According to PET-MAD-S 1.6 (machine-learned potential), GeSi in Pmm2 (+3% (001) biaxial strain, out-of-plane dimension fixed) (remark: without LO-TO splitting) has a highest optical phonon frequency at Γ of 443 cm-1. As measured, Si0.5Ge0.5 (diamond-type random alloy, Fd-3m) has a highest zone-centre phonon of 490 cm⁻¹ (film, 300 K, Raman scattering).
According to PET-OMat-S (machine-learned potential), AgBiS<sub>2</sub> in R-3m (starting from the R-3m structure) has a volume per atom of 22.6 A^3/atom. In experiments on AgBiS2 (P-3m1), the volume is 22.79 Å³/atom (diffraction).
At the DFT (PBEsol) level, B2 TiRu in Pm-3m (+3% uniaxial strain along [001], other dimensions held) shows a N(E) within ~0.2 eV of E<sub>F</sub> of 0.271 states/eV per atom, a mean Fermi velocity ⟨v<sub>F</sub>⟩ of 6.345 10⁵ m/s, an E<sub>strain</sub> of 15.71 meV/atom and a σ<sub>uniaxial</sub> (tensile > 0) of 11.57 GPa.
At the hybrid DFT (HSE06) level, 4H-Ge in P6<sub>3</sub>/mmc (+2.4% (0001) biaxial strain, out-of-plane dimension fixed) shows a calculated E<sub>gap</sub> of 0.00 eV.